compound	space group	case	theory	remark	result	observed
one V atom on defect-free freestanding single-layer 1T-PtS2	-	-	RPBE on r2SCAN+rVV10 geometries	not checked against measurements	out-of-plane migration barrier through the layer from the landing site 1.88 eV	-
2H-WSe2	P63/mmc	Au on W's site, with the pure elements as reservoirs	r2SCAN+rVV10 with HSE06 band edges	not checked against measurements	defect formation energy E^f for a mid-gap Fermi level 5.43 eV; favored charge state for the Fermi level at the gap center 0.00 e	-
bare TiN(100) slab	-	reaction ZrCl4 → ZrCl3* + Cl*, in-plane cell area 1.16 nm², pressure of the gas 10 Pa	transition-state theory on rev-vdW-DF2//r2SCAN+rVV10	this method missed its lab check on sticking probabilities; the product can fall back, so it assumes a further step that takes 1 s	log10 of net reaction events per site per second at 150 °C, disregarding competing reactions -14.8; log10 of net reaction events per site per second at 250 °C, disregarding competing reactions -11.8; log10 of net reaction events per site per second at 350 °C, disregarding competing reactions -9.7; log10 of net reaction events per site per second at 450 °C, disregarding competing reactions -8.2	-
pair of neutral Ne and Te atoms in vacuum	-	lowest state found, E(AB) − E(A) − E(B)	scalar-relativistic PBE0	not checked against measurements	E_int at R = 0.5 Å 1012.1 eV; E_int at R = 0.6 Å 579.6 eV; E_int at R = 0.7 Å 356.5 eV; E_int at R = 0.8 Å 227.5 eV; E_int at R = 0.9 Å 143.0 eV; E_int at R = 1 Å 88.76 eV	-
N at the coherent Cu(111)/bilayer h-BN interface	-	1 solute per 0.66 nm², 1:1 surface unit cell match, twist angle 0°, BN strain 0.7% and 0.7%	r2SCAN+rVV10	the same calculation in r2SCAN missed its lab check; an idealized interface, with no sites tried inside the BN; includes a transfer of charge that parted faces wouldn't have	Rice-Wang strengthening energy per solute atom (positive = strengthening, negative = embrittling), solute remaining on the BN surface 3.61 eV; solute effect on work of separation, ΔW_sep per unit area, solute on the BN cleavage surface 0.88 J/m²	-
pair of neutral Ge and Bi atoms in vacuum	-	lowest state found, E(AB) − E(A) − E(B)	scalar-relativistic PBE0	not checked against measurements	E_int at R = 0.8 Å 593.7 eV; E_int at R = 0.9 Å 363.9 eV; E_int at R = 1 Å 225.2 eV	-
Mo	Im-3m	(110) surface, unreconstructed	r2SCAN+rVV10 on rescaled PBEsol geometries	not checked against measurements	vacuum work function 4.69 eV	work function 4.95 eV ((110) face)
disordered RuO2 layer on Ru(0001), with 3.8 OH per nm² (a model of ruthenium's native oxide)	-	reaction O-H* + Hf(NMe2)4 → O-Hf(NMe2)3* + HNMe2 (Hf(NMe2)4 = tetrakis(dimethylamido)hafnium) at a full inhibitor layer of (dimethylamino)trimethylsilane (bound by SiMe3(NMe2) + H* → SiC3H9* + C2H7N; 2.5 per nm²), in-plane cell area 1.57 nm², pressure of the gas 10 Pa	transition-state theory on optB88-vdW//r2SCAN+rVV10	not checked against measurements; a surface atom is drawn up, over an unknown barrier; from a constrained structure, not a true saddle; its electronic state is in doubt; one patch of a glass that a learned potential made; the top may be a constrained point on the way into the layer; with estimated vibrations	E_a(from adsorbed state, 250 °C) in the Arrhenius rate law 1.11 eV; lg(k/s⁻¹) for the reaction starting from the adsorbed state, 250 °C -0.7; log10 of the backward rate constant (s⁻¹) at 250 °C 0.9; lg of the reactive collision probability at the surface at 250 °C -12.0	-
OH-terminated amorphous SiO2 (4.1 OH nm⁻²)	-	reaction O-H* + Mo(cht)(CO)3 → O-Mo(CO)3(cht·H)* (Mo(cht)(CO)3 = tricarbonyl(cycloheptatriene)molybdenum) at a full inhibitor layer of trimethoxy(propyl)silane (bound by Si(nPr)(OMe)3 + H* → SiC5H13O2* + CH4O; 2.8 per nm²), slab cell with a surface area of 1.45 nm²	ωB97M-V//r2SCAN+rVV10	not checked against measurements; from a constrained structure, not a true saddle; one patch of a glass that a learned potential made; the slab has a lower form	TS energy relative to separated reactants 2.29 eV; activation barrier relative to the adsorbed state 2.94 eV; E_TS(inhibited) − E_TS(uninhibited), each at its best site 2.26 eV	-
amorphous 1:3:6 indium-gallium-zinc oxide	-	Zn atom (neighbours O at 1.93, 1.99, 2.00 and 2.24 Å; H at 1.70 Å; nearest metal Zn at 2.78 Å; 1.7 Å from the defect) at interstitial H (charge 0; as H on metal; nearest metals Zn at 1.7 Å, Zn at 1.7 Å, Zn at 2.6 Å, Zn at 3.3 Å and Ga at 3.4 Å)	HSE06 on r2SCAN geometries	a learned potential made the glass; the structure isn't a minimum in HSE06; the isotropic part lacks core polarization; this form is never the stable one in HSE06	⁶⁷Zn isotropic hf coupling -66.1 MHz; smallest-magnitude principal value of the ⁶⁷Zn hyperfine tensor -55.7 MHz; intermediate-magnitude principal value of the ⁶⁷Zn hyperfine tensor -62.0 MHz; zinc-67 principal hyperfine parameter A of largest magnitude -80.6 MHz	-
reaction Mo((CH3)3CNH)N* → Mo((CH3)3CN)N* + H* on Mo/N-terminated β-Mo2N(001)	-	-	harmonic transition-state theory on RPBE//rev-vdW-DF2	-	lg(k_fwd/s⁻¹) at 200 °C 3.0; lg(k_fwd/s⁻¹) at 300 °C 4.8; lg(k_fwd/s⁻¹) at 400 °C 6.0	-
LaF3(0001)	-	reaction La(TMEDA)* + 3 F* → La vacancy + LaF3(TMEDA)(g) (TMEDA = tetramethylethylenediamine) at a top La atom (originally bonded to 9 F), 1.33 nm² cell	rev-vdW-DF2//r2SCAN+rVV10	not checked against measurements	E_des of the etch product 4.80 eV	-
dissociation of adsorbed CH2NH2 into adsorbed CH2 and NH2 on Si-terminated hexagonal MoSi2(10-11)	-	-	harmonic transition-state theory on r2SCAN+rVV10//rev-vdW-DF2	the same calculation in rev-vdW-DF2 missed its lab check on barriers; the surface itself rearranges	lg(k_fwd/s⁻¹) at 200 °C 1.1; lg(k_fwd/s⁻¹) at 300 °C 3.4; lg(k_fwd/s⁻¹) at 400 °C 5.0	-
Si0.5Ge0.5(100)-2×1 with 1 ML of H (one on every dimer atom)	-	surface Si atom (bonded to H and Si, and to 2 O of the adsorbate; 0.4 Å above the adsorbate-free surface's top heavy atom) beside reacted O3 (split into O (on Si) and O2 (on Ge and Si)), surface coverage 0.82 nm⁻²	r2SCAN on r2SCAN+rVV10 geometries	one random arrangement of the alloy; other products may be lower	Bader atomic charge q(Si) in the electronic ground state 2.24 e; Q_Bader of Si (final state, incl. core-hole charge) 1.65 e	-
rutile TiO2 supercell (8 formula units) with 1 Sn substituting for Ti	-	(001) film at -2% biaxial strain, space group Immm, the ideal rutile cell's axes a ≤ b, single domain at 0 K and fixed strain	r2SCAN+rVV10 with PBEsol's Born charges and ε∞	this method missed its lab check; functionals disagree over twofold along one direction; functionals give different space groups; undoped rutile TiO2 comes out much too soft	smallest eigenvalue of the static dielectric tensor 143; middle eigenvalue of the static dielectric tensor 216; maximum static dielectric eigenvalue ε_max 820	-
beta-Si3N4	P63/m	interstitial H, charge 0, spin 1/2, about C3h symmetry, nucleus: N with 3 Si at 1.74 Å, 2.44 Å from the atom with the most spin, mean of 3 alike	PBEsol on HSE06 geometries	this charge is never the stable one	¹⁴N isotropic hyperfine coupling constant 4.04 MHz; ¹⁴N anisotropic hyperfine constant b (A∥ = a + 2b) 2.85 MHz; ¹⁴N quadrupole coupling constant e²qQ/h -2.11 MHz; N↑ − N↓ in the atom's Voronoi cell 0.049 electrons	-
MoO2Cl2	Cc	-	rev-vdW-DF2	has imaginary modes	average volume per atom 21.2 Å³ per atom	-
bare W(110)	-	full inhibitor layer of pyridine (bound by pyridine → C5H4N* + ½ H2), 1.48 nm² cell, 4.7 molecules per nm²	rev-vdW-DF2//r2SCAN+rVV10	r2SCAN+rVV10 missed its lab check on layers' densities and losses	layer-averaged reaction energy per molecule -1.66 eV; reaction energy of putting back the most weakly held molecule -1.34 eV	-
α-Al2O3	R-3c	V_Al–H_i pair, charge -2, C1 symmetry, local vibrational mode: the 2nd highest of 3, a bend or wag of H across its bond to O	RPBE at r2SCAN's lattice	-	harmonic wavenumber 1049 cm^-1	-
alpha-Ga2O3	R-3c	interstitial N	DD-RSH-CAM	a lower state may be missing; a further charge may be stable; this method missed its lab check	q_max (stable charge states) 5 e	-
bare TiN(100) versus amorphous SiO2 with 4.1 OH per nm²	-	initial uptake of MoOF4 after the inhibitor (dimethylamino)trimethylsilane (100 Pa; a layer with a one-molecule gap in each cell wherever it stays), precursor at 10 Pa	transition-state theory on optB88-vdW//r2SCAN+rVV10 (no better than guessing on published processes)	r2SCAN+rVV10 missed its lab check on sticking probabilities; first steps on ideal surfaces, not a film's selectivity; one patch of a glass that a learned potential made; the slab has a lower form; this approach missed its lab check on selectivity	log₁₀(r(TiN(100))/r(SiO2)), T = 250 °C 5.7	-
SiH2OH* dissociation to SiHOH* + H* at the (0001) surface of ruthenium	-	-	RPBE//rev-vdW-DF2	not checked against measurements; a bond is so stretched that an adsorbate may be little more than its pieces	reaction energy E_rxn, non-interacting separate adsorbates -0.30 eV	-
Sm-substituted m-phase ZrO2 (P21/c) with a Sm cation fraction of 6.25% and a compensating O-vacancy fraction of 1.56%	-	0 GPa, Zr30Sm2O63 quasirandom supercell, single configuration	LDA	not checked against measurements	average high-frequency dielectric constant ε_∞ 5.20	-
bixbyite In2O3	Ia-3	N_O, charge +3, spin 1, about C1 symmetry, nucleus: In with 5 O at 2.09 to 2.19 Å, 3.43 Å from the atom with the most spin	HSE06	-	indium-115 quadrupole coupling constant eQV_zz/h 307 MHz; electric field gradient asymmetry parameter 0.06; N↑ − N↓ in the atom's Voronoi cell 0.005 electrons; s contribution to the site's PAW-sphere spin magnetisation -0.001 electrons; integrated p spin density inside the atomic PAW sphere 0.002 electrons; atomic d spin population ρ_d (PAW sphere) 0.003 electrons	-
O vacancy near the (0001)-oriented 4H-SiC/Al2O3 interface	-	3.1 Å deep in a-Al2O3 on C-face 4H-SiC (000-1), interface 2, 3 Al neighbours	HSE06	one site in one model; a nearby site is lower; a lower state of another sort isn't counted; this method missed its lab check	E_t − E_v (+1/0), 4H-SiC 1.53 eV; energy of the 4H-SiC CBM above the +1/0 transition level 1.60 eV; ε(+1/0) − E_VBM, a-Al2O3 3.70 eV; depth of the (+1/0) defect level below the conduction band edge of amorphous Al2O3 1.74 eV	-
initially bare wurtzite ZnO(10-10), after replacing 6.0 O per nm² by S	-	1.34 nm² cell	r2SCAN+rVV10	-	average Bader charge on added S atoms coordinated to 4 Zn -0.94 e; r(S-Zn), average bond length for added S atoms bonded to 4 Zn 2.364 Å	-
gaseous BH(OMe)2	-	name: dimethoxyborane	r2SCAN-D4//ωB97X-D3(BJ)	not checked against measurements	vertical ionisation energy (VIE) 10.14 eV; IE_ad 9.91 eV	-
TaAl3	I4/mmm	Al3Ti-type structure	r²SCAN	-	Bader charge of Ta (on the site beside 12 Al) -1.48 e; Bader charge of Al (on the site beside 4 Ta and 8 Al) 0.59 e	-
gas-phase ligand-exchange reaction RhCl(CO)2 + Al(CH3)3 → Rh(CH3)(CO)2 + Al(CH3)2Cl	-	-	ωB97X-D3(BJ)	-	distance between the Rh and Cl atoms of the reacting bond in the first reactant 2.24 Å; Mayer bond index for the Rh-Cl bond that reacts in the first reactant 0.84; Hirshfeld partial charge on the Rh atom of the first reactant 0.27 e; length of the reacting Al–C bond in the second reactant 1.96 Å; Mayer bond order in reactant 2 of the Al–C bond involved in the reaction 1.05; Hirshfeld atomic charge q(Al) in the second reactant 0.59 e	-
hydroxylated monoclinic HfO2(-111), with 2.3 terminal OH and 2.3 bridging OH per nm²	-	N atom (in C8H21HfN2O; bonded to 2 C and Hf, and to Hf of the surface) of the adsorbed product of the step O-Hf(NEt2)3* + H2O → O-Hf(NEt2)2(OH)* + HNEt2 (earlier: Hf(NEt2)4 binds at O-H and loses NEt2 as HNEt2), coverage 0.76 per nm²	HSE06 ΔSCF on r2SCAN+rVV10 geometries	its lab check passed, but had no case like this; the product may have lower forms	binding energy E_b of the nitrogen 1s level with respect to the vacuum level of the surface without adsorbates (calibrated to one measured line) 403.13 eV	-
substrate-free Hf0.5Zr0.5O2 film 3 cation layers thick, cut parallel to the (210) plane of the antipolar Pbca crystal	-	indexed with a = 10.0 Å, b = 5.2 Å, c = 5.1 Å, alternating Hf/Zr layers, no adsorbates	one-shot HSE06 on r2SCAN+rVV10 orbitals and geometries	this method missed its lab check; it may have no barrier to the lower form; only metastable; the k-mesh can miss a band edge	ionization energy from the bulk VBM averaged over both surfaces 6.91 eV	-
gas-phase reaction WO2Br2 → WO2Br + Br	-	-	r2SCAN-D4//PBE0-D3(BJ)	-	reaction enthalpy for bond cleavage at 298 K 392.7 kJ mol⁻¹	-